First-principles data

crystal  space group  method  V(300 K) from PBEsol including phonons [Å3/atom]  measured
RhHgPb  P4/mbm, no. 127  PBEsol, at 300 K with vibrations  21.26  -
NaLi2As  Fm-3m  PBEsol, at 300 K with vibrations  16.82  -
potassium fluoroboratoberyllate  R32, no. 155  PBEsol, at 300 K with vibrations  12.21  volume = 11.78 Å³/atom (diffraction)
lithium metagallate  I$\bar{4}$2d, no. 122  PBEsol, at 300 K with vibrations  10.95  LiGaO2 (Pna21): volume = 10.75 Å³/atom (diffraction)